DFT results

1. K2GeSe3 (P-1): r2SCAN, from the elastic constants polycrystalline longitudinal sound velocity 2.76 km s⁻¹, v$_t$ (polycrystal) 1.51 km s⁻¹, Debye temperature θ$_D$ calculated from elastic constants 155 K
2. La2SnTe (C2/c): r2SCAN, from the elastic constants polycrystalline longitudinal sound velocity 3.78 km s⁻¹, v$_t$ (polycrystal) 2.15 km s⁻¹, Debye temperature θ$_D$ calculated from elastic constants 210 K
3. chalcopyrite silver gallium telluride: r2SCAN+rVV10, from the elastic constants polycrystalline longitudinal sound velocity 3.49 km s⁻¹, v$_t$ (polycrystal) 1.71 km s⁻¹, Debye temperature θ$_D$ calculated from elastic constants 182 K; vs experiment: longitudinal speed of sound 2.99 km/s, Debye temperature 212 K (chalcopyrite)
4. Te4 Zr1 (No. 124): r2SCAN, from the elastic constants polycrystalline longitudinal sound velocity 3.13 km s⁻¹, v$_t$ (polycrystal) 1.94 km s⁻¹, Debye temperature θ$_D$ calculated from elastic constants 197 K
5. Mg4 O9 Sb2 (No. 165): r2SCAN, from the elastic constants polycrystalline longitudinal sound velocity 7.47 km s⁻¹, v$_t$ (polycrystal) 4.28 km s⁻¹, Debye temperature θ$_D$ calculated from elastic constants 641 K
6. rock-salt lead selenide (No. 225): r2SCAN, from the elastic constants polycrystalline longitudinal sound velocity 3.36 km s⁻¹, v$_t$ (polycrystal) 1.91 km s⁻¹, Debye temperature θ$_D$ calculated from elastic constants 198 K; vs experiment: longitudinal speed of sound 3220 m/s (NaCl type), transverse speed of sound 1760 m/s (NaCl type), Debye temperature 156 K (0 K)
7. Mn2FeO5 (Cmcm): r2SCAN+rVV10, from the elastic constants polycrystalline longitudinal sound velocity 7.47 km s⁻¹, v$_t$ (polycrystal) 3.68 km s⁻¹, Debye temperature θ$_D$ calculated from elastic constants 551 K
8. gamma-magnesium orthogermanate: r2SCAN, from the elastic constants polycrystalline longitudinal sound velocity 8.58 km s⁻¹, v$_t$ (polycrystal) 4.99 km s⁻¹, Debye temperature θ$_D$ calculated from elastic constants 762 K; vs experiment: longitudinal speed of sound 8.54 km/s (spinel, polycrystal), transverse speed of sound 4.9 km/s (spinel, polycrystal)
9. bismuth ruthenate pyrochlore: r2SCAN, from the elastic constants polycrystalline longitudinal sound velocity 5.88 km s⁻¹, v$_t$ (polycrystal) 3.13 km s⁻¹, Debye temperature θ$_D$ calculated from elastic constants 449 K
10. Ga1 Hg1 Sb1 Te1 (No. 160): r2SCAN, from the elastic constants polycrystalline longitudinal sound velocity 3.34 km s⁻¹, v$_t$ (polycrystal) 1.82 km s⁻¹, Debye temperature θ$_D$ calculated from elastic constants 189 K
11. Ag1 Ta2 Te4 (No. 6): r2SCAN, from the elastic constants polycrystalline longitudinal sound velocity 3.15 km s⁻¹, v$_t$ (polycrystal) 1.69 km s⁻¹, Debye temperature θ$_D$ calculated from elastic constants 184 K
12. Cu1 Mg1 O4 V1 (No. 63): r2SCAN, from the elastic constants polycrystalline longitudinal sound velocity 6.78 km s⁻¹, v$_t$ (polycrystal) 3.50 km s⁻¹, Debye temperature θ$_D$ calculated from elastic constants 523 K